First-principles data

According to DFT-r2SCAN, AlTaO4 (space group No. 36) (remark: doubtful: the result may have an error that comes from the set-up or the analysis) has a mean distance from the Al site to its 9 nearest neighbours of 2.403 Å.

In experiments on unstrained Cs2HgF4 (I4/mmm), a = 4.625 Å (single crystal, single-crystal diffraction). At the DFT (LDA) level, Cs2HgF4 (space group I4/mmm) (+1.5% biaxial strain in the (001) plane) shows a lattice constant a of 4.605 Å, a lattice constant c of 13.85 Å, a density of 6.131 g/cm³, a mean distance to the nearest neighbour of 2.391 Å, a shortest distance from Cs to its first shell of neighbours of 2.790 Å and a longest distance from Cs to its first shell of neighbours of 3.265 Å.

At the DFT-PBEsol level, PtNiS2 (space group No. 47) (biaxially strained by -3% in the (001) plane) shows a lattice constant a of 3.153 Å, a lattice constant b of 3.385 Å, a lattice constant c of 6.056 Å, a density of 8.168 g/cm³, a mean distance to the nearest neighbour of 2.188 Å and a shortest distance from Ni to its first shell of neighbours of 2.149 Å.

According to DFT (LDA), SnCd4STe4 (space group No. 160) (using the SnGe4STe4 cell parameters) has a density of states within about 0.2 eV of the Fermi level of 0.225 states/eV per atom.

At the HSE06@PBE level, GeSi5 (space group No. 51) (-1.6% uniaxial strain parallel to [010]) shows a theoretical smallest direct gap of 1.103 eV.

According to PET-OMat-S (machine-learned potential), hexagonal MnFeP (space group No. 189) (remark: without LO-TO splitting) has a highest zone-center phonon of 442 cm⁻¹.

At the MACE-MPA-0 (machine-learned potential) level, Ba2CdHgTe4 (space group No. 31) shows a shear modulus (Hill average) of 9.49 GPa, a Young's modulus (Hill average) of 24.99 GPa, a Poisson's ratio (Hill average) of 0.316, a longitudinal speed of sound in a polycrystal of 2.476 km/s, a transverse speed of sound in a polycrystal of 1.284 km/s and an elastic Debye temperature of 125.5 K.

According to PET-OMAD-S (machine-learned potential), PdCu7 (space group No. 25) has a lowest optical phonon at the zone centre (negative if imaginary) of 73.02 cm⁻¹.

At the MACE-MPA-0 (machine-learned potential) level, Sn2Ge3Si3 (space group No. 156) shows an elastic constant C44 of 29.33 GPa.

According to WC, PbSnSSe (space group No. 25) has a formation energy of -0.55 eV per atom.

According to DFT-r2SCAN, TaNbO4 (space group No. 47) (+1.2% uniaxial strain parallel to [010]) has a density of states within about 0.4 eV of the Fermi level of 0.360 states/eV per atom and a uniaxial stress, positive in tension of 5.774 GPa.

At the DFT (LDA) level, GdRu2 (space group Fd-3m) (-2.4% biaxial strain in the (001) plane) shows a density of 11.79 g/cm³, a mean distance to the nearest neighbour of 2.712 Å, a shortest distance from Gd to its first shell of neighbours of 3.019 Å, a longest distance from Gd to its first shell of neighbours of 3.207 Å and a strain normal to the (001) plane of 4.278 %.

According to DFT-PBEsol, AgYO2 (space group No. 194) (-1.5% (11-20) biaxial strain, out-of-plane dimension fixed) has a lowest optical phonon at the zone centre (negative if imaginary) of 16.54 cm⁻¹, a mean electronic relative permittivity of 5.200 and a long-wavelength refractive index (mean over directions) of 2.280.

According to DFT-PBEsol, WMoGeSi3 (space group No. 6) (biaxially strained by +2% in the (001) plane) has a longest distance from W to its first shell of neighbours of 2.712 Å and a strain normal to the (001) plane of -0.719 %.

According to DFT-PBE, SiGe (space group No. 166) has a lowest optical phonon at the zone centre (negative if imaginary) of 76.00 cm⁻¹.

According to EAM (force field), Mg7Ta (space group No. 225) (+3% uniaxial strain parallel to [001]) has a volume of 22.1 Å³ per atom.